According to r2SCAN+rVV10, CsKNaAlH2F4 in I-4m2 has a formation energy of -2.42 eV/atom.
In experiments on Li2O (Fm-3m), the formation enthalpy is -598 kJ/mol, or -2.066 eV/atom (298 K, Kubaschewski thermochemical tables). At the r2SCAN meta-GGA level, Li2O in I4_1/amd, no. 141 shows a formation energy of -1.88 eV/atom.
At the r2SCANh level, InPTeZn in R3m, no. 160 shows a formation energy of -0.50 eV/atom.
According to r2SCAN meta-GGA, GePbPd4Sc2 in P4/mmm, no. 123 has a formation energy of -0.74 eV/atom.
According to r2SCAN meta-GGA, AuCs2O4P in C2/m, no. 12 has a formation energy of -1.96 eV/atom.
Measurements on CNNaO (R3m) find a formation enthalpy of -405 kJ/mol (298.15 K, critically evaluated thermochemical data). According to rev-vdW-DF2, CNNaO in R3m, no. 160 has a formation energy of -1.01 eV/atom.
At the r2SCAN+rVV10 level, Ca2O8SnTi2 in C2/m, no. 12 shows a formation energy of -3.10 eV/atom.
According to HSE06 hybrid DFT, PdSe in P4_2/m, no. 84 has a formation energy of -0.50 eV/atom.
In experiments on KN3 (I4/mcm), the formation enthalpy is -0.33 kcal/mol. At the r2SCAN meta-GGA level, tetragonal KN3 shows a formation energy of -0.19 eV/atom.
According to r2SCAN+rVV10, CdAl2SiN4 in Cmc21 has a formation energy of -1.13 eV/atom.
At the r2SCAN+rVV10 level, Hg2S3Zn in Imm2, no. 44 shows a formation energy of -0.45 eV/atom.
According to r2SCAN+rVV10, BiInSe3 in R3m has a formation energy of -0.55 eV/atom.
In experiments on Sn2S3 (Pnma), the formation enthalpy is -63 kcal/mol (298 K). At the vdW-DF-cx level, Sn2S3 in R-3m shows a formation energy of -0.43 eV/atom.
At the r2SCAN+U level, BiO4V in Pbcn, no. 60 shows a formation energy of -2.04 eV/atom.
Measurements on Ba2O4Ti (P21/c) find a formation enthalpy of -538 kcal/mol (298 K). According to r2SCAN meta-GGA, monoclinic Ba2O4Ti has a formation energy of -3.29 eV/atom.
At the r2SCAN+rVV10 level, B4F25Mg2Sb3 in P3, no. 143 shows a formation energy of -3.00 eV/atom.
According to r2SCAN meta-GGA, Al2Mo5Ru3 in P4/mmm, no. 123 has a formation energy of -0.29 eV/atom.
At the r2SCAN meta-GGA level, Al3Ru in I4/mmm, no. 139 shows a formation energy of -0.47 eV/atom.
According to r2SCAN meta-GGA, BaLaO6ScZr in C2/m, no. 12 has a formation energy of -3.68 eV/atom.
According to r2SCAN meta-GGA, AlAs3KLi2Na3 in P-1, no. 2 has a formation energy of -0.68 eV/atom.
At the r2SCAN meta-GGA level, half-Heusler AgMgSb shows a formation energy of -0.25 eV/atom.
At the r2SCAN+rVV10 level, KAg3Sn4Ge3Si3As12 in R3 shows a formation energy of -0.11 eV/atom.
According to r2SCAN meta-GGA, Al2Ba3O5Te in P2_13, no. 198 has a formation energy of -2.93 eV/atom.
At the r2SCAN meta-GGA level, MoP2Ru in P6_3/mmc, no. 194 shows a formation energy of -0.57 eV/atom.
At the r2SCAN meta-GGA level, Be6CoFe in Fm-3m, no. 225 shows a formation energy of -0.16 eV/atom.
As measured, O2Te (P41212) has a formation enthalpy of -77.69 kcal/mol, or -1.123 eV/atom (298 K). At the r2SCAN meta-GGA level, O2Te in Pa-3, no. 205 shows a formation energy of -0.74 eV/atom.
In experiments on SZn (phase not stated), the formation enthalpy is -206 kJ/mol (298 K). At the r2SCAN meta-GGA level, 4H-SZn shows a formation energy of -0.98 eV/atom.
According to r2SCAN+D4, Al4V2O11 in P-1 has a formation energy of -2.93 eV/atom.
At the DFT (PBEsol) level, Co2Ni2ZnSi5 in P-3m1 shows a formation energy of -0.50 eV/atom.
According to r2SCAN meta-GGA, MoTcB4 in Pmmn has a formation energy of -0.40 eV/atom.
At the r2SCAN meta-GGA level, HoLiMgN4W in I-4, no. 82 shows a formation energy of -1.14 eV/atom.
According to r2SCAN+rVV10, Al3F12MgNO in P1, no. 1 has a formation energy of -3.34 eV/atom.